Task: estimate the r2SCAN+rVV10 result for La₂H₃ in No. 166.
Answer: largest atomic moment 0.19 μB, magnetisation 0.00 T, size of the spin polarisation at Fermi level 0.0 % and lead of parallel spins over the best other order -15.3 meV per magnetic atom

Q: What does DFT (r2SCAN) give for NaInTi₂O₂ in No. 187 (remark: the magnetic order is undecided)?
A: The largest atomic moment is 0.44 μB and the size of the spin polarisation at Fermi level is 62 %.

Task: estimate the DFT (r2SCAN) result for ScZrAl in P63/mmc.
Answer: largest atomic moment 0.54 μB, magnetisation 0.30 T, size of the spin polarisation at Fermi level 13 % and lead of parallel spins over the best other order 18.6 meV per magnetic atom

Task: estimate the r2SCAN+rVV10 result for RbFeSe₂ in No. 122.
Answer: largest atomic moment 3.44 μB, magnetisation 0.00 T and lead of parallel spins over the best other order -461 meV per magnetic atom
Experiment gives RbFeSe2 (C2/c) an ordered moment of 2.66 μB (powder, for Fe, neutron diffraction).

Task: estimate the r2SCAN+rVV10 result for BaCdGa in No. 187.
Answer: largest atomic moment 0.08 μB, magnetisation 0.00 T, size of the spin polarisation at Fermi level 0.0 % and lead of parallel spins over the best other order -6 meV per magnetic atom

Task: estimate the DFT (r2SCAN) result for V5S4 in I4/m (remark: the magnetic order is undecided).
Answer: largest atomic moment 0.05 μB and size of the spin polarisation at Fermi level 7 %

Task: estimate the DFT (r2SCAN) result for Li4EuP2 in R-3m.
Answer: largest atomic moment 6.84 μB, magnetisation 0.68 T, size of the spin polarisation at Fermi level 100 % and lead of parallel spins over the best other order 5 meV per magnetic atom

Q: What does DFT (r2SCAN) give for LiCeRh₂P₂ in No. 164?
A: The largest atomic moment is 0.71 μB, the magnetisation is 0.00 T, the size of the spin polarisation at Fermi level is 0.0 % and the lead of parallel spins over the best other order is -7 meV per magnetic atom.

Task: estimate the r2SCAN+rVV10 result for Mg3MnSe4 in P-43m.
Answer: largest atomic moment 4.32 μB, magnetisation 0.00 T and lead of parallel spins over the best other order -4 meV per magnetic atom

Q: What does DFT (r2SCAN) give for TmCo₃B₂ in No. 191 (remark: 4f moments left out)?
A: The largest atomic moment is 0.57 μB, the magnetisation is 0.05 T, the size of the spin polarisation at Fermi level is 5 % and the lead of parallel spins over the best other order is -9 meV per magnetic atom.

Task: estimate the DFT (r2SCAN) result for TiMo in No. 227.
Answer: largest atomic moment 0.80 μB, magnetisation 0.37 T, size of the spin polarisation at Fermi level 27 % and lead of parallel spins over the best other order 11.6 meV per magnetic atom

Q: What does r2SCAN+U give for NiSnF₆ in No. 148?
A: The largest atomic moment is 1.76 μB, the magnetisation is 0.00 T and the lead of parallel spins over the best other order is -1 meV per magnetic atom.

Q: What does DFT (PBE) give for Fe8N in I4/mmm?
A: The largest atomic moment is 2.85 μB, the magnetisation is 2.23 T, the size of the spin polarisation at Fermi level is 6 % and the lead of parallel spins over the best other order is 100 meV per magnetic atom.
Measurements on it find an ordered moment of 2.8 μB (α'', powder, for Fe, 298 K, average over Fe sites, approximate, neutron diffraction) and a saturation magnetisation of 2.41 T (298 K).

Task: estimate the r2SCAN+rVV10 result for TiTe in P63/mmc.
Answer: largest atomic moment 1.27 μB, magnetisation 0.00 T, size of the spin polarisation at Fermi level 0.0 % and lead of parallel spins over the best other order -91 meV per magnetic atom

Task: estimate the DFT (r2SCAN) result for La3ThSb2 in P-4m2.
Answer: largest atomic moment 0.20 μB, magnetisation 0.07 T, size of the spin polarisation at Fermi level 37 % and lead of parallel spins over the best other order 6.2 meV per magnetic atom

Q: What does DFT (r2SCAN) give for NpIr₂Si₂ in No. 129?
A: The largest atomic moment is 3.58 μB, the magnetisation is 0.00 T, the size of the spin polarisation at Fermi level is 0.0 % and the lead of parallel spins over the best other order is -19 meV per magnetic atom.

Q: What does r2SCAN+rVV10 give for VSb in No. 63?
A: The largest atomic moment is 2.17 μB, the magnetisation is 0.00 T, the size of the spin polarisation at Fermi level is 0.0 % and the lead of parallel spins over the best other order is -194 meV per magnetic atom.

Q: What does DFT (r2SCAN) give for Ba₂Mn₂SbAsF₂ in No. 51?
A: The largest atomic moment is 4.06 μB, the magnetisation is 0.00 T and the lead of parallel spins over the best other order is -369 meV per magnetic atom.

Q: What does r2SCAN+rVV10 give for MnTlAs in No. 129?
A: The largest atomic moment is 3.85 μB, the magnetisation is 0.00 T and the lead of parallel spins over the best other order is -346 meV per magnetic atom.

Q: What does DFT (r2SCAN) give for Zr₅Co₃Cu in No. 107 (remark: the magnetic order is undecided)?
A: The largest atomic moment is 1.54 μB, the magnetisation is 0.00 T, the size of the spin polarisation at Fermi level is 0.0 % and the lead of parallel spins over the best other order is -1 meV per magnetic atom.

Task: estimate the DFT (r2SCAN) result for KPt₂N in No. 123 (remark: the magnetic order is undecided).
Answer: largest atomic moment 0.06 μB, magnetisation 0.02 T, size of the spin polarisation at Fermi level 0.0 % and lead of parallel spins over the best other order 0.2 meV per magnetic atom

Q: What does DFT (r2SCAN) give for MnPtGe in No. 189 (remark: the magnetic order is undecided)?
A: The largest atomic moment is 3.97 μB, the magnetisation is 0.00 T, the size of the spin polarisation at Fermi level is 0.0 % and the lead of parallel spins over the best other order is -2 meV per magnetic atom.
In experiments on MnPtGe (P-62c), the saturation moment per atom is 1.1 μB (powder, 1.8 K, SQUID magnetometry).

Task: estimate the r2SCAN+U+rVV10 result for cubic perovskite KMnCl₃.
Answer: largest atomic moment 4.43 μB, magnetisation 0.00 T and lead of parallel spins over the best other order -49 meV per magnetic atom
Experimentally, KMnCl3 (β, Pnma) has an ordered moment of 3.78 μB (for Mn, spiral magnetic structure).

Q: What does DFT (r2SCAN) give for NiCrO₄ in No. 65 (remark: the magnetic order is undecided)?
A: The largest atomic moment is 1.45 μB, the magnetisation is 0.43 T, the size of the spin polarisation at Fermi level is 98 % and the lead of parallel spins over the best other order is 4 meV per magnetic atom.